## AuFeO3 (Pnma)
r²SCAN+U results
largest atomic magnetic moment: 3.79 μ_B
energy change from FM to the most stable non-FM ordering: -195 meV per magnetic atom

## Ta4In2N5 (P-6m2)
r²SCAN+rVV10 results
largest atomic magnetic moment: 0.13 μ_B
magnetic polarization J: 0.09 T
modulus of the electron spin polarization P(E_F): 46 %

## Mg4MnTe5 (I-4)
r²SCAN+rVV10 results
remark: the magnetic order is undecided
largest atomic magnetic moment: 4.42 μ_B
magnetic polarization J: 0.18 T
energy change from FM to the most stable non-FM ordering: -1 meV per magnetic atom

## Cd8Hg23EuS32 (P-42m)
r²SCAN+rVV10 results
remark: the magnetic order is undecided
largest atomic magnetic moment: 6.62 μ_B
magnetic polarization J: 0.05 T
energy change from FM to the most stable non-FM ordering: 0.0 meV per magnetic atom

## Fe3Ge (Fm-3m)
r²SCAN results
largest atomic magnetic moment: 2.71 μ_B
magnetic polarization J: 1.76 T
modulus of the electron spin polarization P(E_F): 47 %
energy change from FM to the most stable non-FM ordering: 96 meV per magnetic atom
lab value: saturation moment per atom = 1.323 μB (saturation magnetisation); Fe3Ge (Pm-3m): ordered moment = 2.2 μB (for Fe, by magnetisation measurements)

## AlV3Mo6S18 (P63/mmc)
r²SCAN results
remark: the magnetic order is undecided
largest atomic magnetic moment: 0.49 μ_B
magnetic polarization J: 0.00 T
energy change from FM to the most stable non-FM ordering: -2 meV per magnetic atom

## MoLiO2 (Fd-3m)
r²SCAN+U results
largest atomic magnetic moment: 1.70 μ_B
magnetic polarization J: 0.00 T
energy change from FM to the most stable non-FM ordering: -260 meV per magnetic atom

## BiMn3 (Cmcm)
r²SCAN results
largest atomic magnetic moment: 4.23 μ_B
magnetic polarization J: 0.00 T
modulus of the electron spin polarization P(E_F): 0.00 %
energy change from FM to the most stable non-FM ordering: -107 meV per magnetic atom

## Pd7CuS8 (Pm)
r²SCAN results
largest atomic magnetic moment: 0.22 μ_B
magnetic polarization J: 0.00 T
modulus of the electron spin polarization P(E_F): 0.00 %
energy change from FM to the most stable non-FM ordering: -12 meV per magnetic atom

## MnAs4O7 (P1)
r²SCAN+U results
largest atomic magnetic moment: 4.07 μ_B
magnetic polarization J: 0.00 T
energy change from FM to the most stable non-FM ordering: -50 meV per magnetic atom

## FeAl7Mo8O24 (Pm)
r²SCAN+U results
largest atomic magnetic moment: 3.70 μ_B
magnetic polarization J: 0.00 T
energy change from FM to the most stable non-FM ordering: -106 meV per magnetic atom

## Pd2RuCo3 (P21/m)
r²SCAN results
largest atomic magnetic moment: 2.13 μ_B
magnetic polarization J: 1.05 T
modulus of the electron spin polarization P(E_F): 27 %
energy change from FM to the most stable non-FM ordering: 6 meV per magnetic atom